Calculated properties

Calculations on hexagonal CsPbCO₃H (space group P6̄m2) (1.5 GPa) with HSE06@PBE yield a calculated direct gap Eg,dir of 1.770 eV.
With DFT-HSE06, we obtain for monoclinic Ca₄Sn₂S₃O₅ (space group Pm) ((001)-plane biaxial strain: +0.5%) a calculated direct gap Eg,dir of 1.896 eV, an energy difference ΔE with respect to the unstrained lattice of 0.333 meV/atom and a mean in-plane normal stress in the tension-positive convention of 0.768 GPa.
With BLYP, we obtain for monoclinic Ba₂Ag₂ZrSe₄S (space group Cm) (remark: doubtful: the gap is so narrow that the bands may be inverted) a hole conductivity effective mass (directional harmonic mean) of 0.393 mₑ.
With DFT-PBEsol, we obtain for NaMoGa2F6 (space group Fm-3m) a magnetic moment per atom of 0.30 μ_B/atom.
Calculations on In6GaAlN8 (space group P3m1) (+2.4% biaxial strain in the (0001) plane, other dimensions held) with HSE06@PBE yield a calculated direct gap Eg,dir of 1.053 eV.
With DFT-HSE06, we obtain for tetragonal ZrHf₄Co (space group P4/mmm) (+1.2% axial strain in the [001] direction) a calculated E_gap of 0.00 eV.
With DFT-PBEsol, we obtain for Ag9NTe3 (space group Pm-3m) an average volume per atom of 20.1 Å3/atom.
With DFT-HSE06, we obtain for orthorhombic CoNiZrSi₂ (space group F222) a formation energy per atom of -0.75 eV atom⁻¹.
With DFT-HSE06, we obtain for monoclinic Y₄CoNi₃Sn₂ (space group Cm) ((010) biaxial strain, ε∥ = -1.5%, ε⊥ = 0) a calculated E_gap of 0.00 eV.
With DFT-HSE06, we obtain for monoclinic PbSn₄HgSe₆ (space group P2/m) ((010)-plane biaxial strain: +1%) a D(E) averaged from about 0.4 eV below to about 0.4 eV above EF of 0.133 states/eV per atom.
With AM05, we obtain for tetragonal Ni₆CuAgAl₄ (space group I4/mmm) a formation energy per atom of -0.43 eV atom⁻¹.
With rVV10, we obtain for triclinic C₂H₈ClNOGe (space group P1̄) (remark: doubtful) a hole conductivity effective mass (directional harmonic mean) of 4.239 mₑ.
Calculations on orthorhombic Ta₃N₅ ((100) biaxial strain, ε∥ = +1%, ε⊥ = 0) with DFT-HSE06 yield a calculated E_gap of 2.26 eV.
With DFT-PBEsol, we obtain for orthorhombic MnPb₄ (space group Fmmm) ((001) biaxial strain, ε∥ = +2%, ε⊥ = 0) (remark: not the ground state; doubtful: the average over energy may be far from the value at the Fermi level itself, and can even change the other way) a D(E) averaged from about 0.4 eV below to about 0.4 eV above EF of 0.676 states/eV per atom.
As measured, Nb3In (Pm-3n) has a volume of 18.64 Å³/atom (diffraction). With DFT-PBEsol, we obtain for hexagonal Nb₃In (space group P6₃/mmc) an average volume per atom of 18.3 Å3/atom.
Calculations on orthorhombic ordered Hf₀.₇₅Ti₀.₂₅TaSi (space group Amm2) ((001)-plane biaxial strain: +1%) with DFT-r2SCAN yield a maximum distance from Ta to its first-shell neighbors of 3.373 Å and a (001) out-of-plane strain of -0.561 %.
Calculations on tetragonal Pt₄Cu₃ (space group I4/mmm) with DFT-r2SCAN yield a lowest optical phonon frequency at Γ (imaginary shown as negative) of 52.29 cm-1.
With DFT-PBEsol, we obtain for orthorhombic IrCo₅Ag₂ (space group Amm2) (+1% axial strain in the [001] direction) a calculated E_gap of 0.00 eV.
Calculations on hexagonal Ti₃MoCo₃Al (space group P6̄m2) with DFT-PBEsol yield an average volume per atom of 13.4 Å3/atom.
Calculations on tetragonal Ca₂Cu₃AlPb₄ (space group P4̄m2) with LAK yield a D(E) averaged from about 0.2 eV below to about 0.2 eV above EF of 0.310 states/eV per atom.
Calculations on Sc3Ni (space group Cmcm) with DFT-r2SCAN yield an a-axis lattice constant of 3.326 Å, a lattice parameter b of 11.18 Å, a c-axis length of 8.961 Å, a mass per unit volume of 3.860 g/cc, a mean distance to the closest neighbouring atom of 2.602 Å and a distance from scandium to the closest atom in its first coordination shell of 2.579 Å.
Calculations on trigonal BaZn₂P₂ (space group P3̄m1) with DFT-HSE06 (remark: doubtful: it includes the strain energy of another functional's geometry) yield a formation energy per atom of -0.76 eV atom⁻¹.
Calculations on trigonal TiWS₃Se (space group P3m1) (in the unit cell of NbWS₃Se) with r2SCAN+D3(BJ) yield a mean distance to the closest neighbouring atom of 2.439 Å and a mean bond length between the Ti site and its 6 nearest neighbours of 2.420 Å.
With r2SCAN+rVV10, we obtain for monoclinic Sn₃HfSSe₇ (space group Cm) (+0.5% axial strain in the [010] direction) an a-axis lattice constant of 25.50 Å, a lattice parameter b of 3.802 Å, a c-axis length of 6.607 Å, a mass per unit volume of 5.976 g/cc, a mean distance to the closest neighbouring atom of 2.667 Å and a distance from tin to the closest atom in its first coordination shell of 2.679 Å.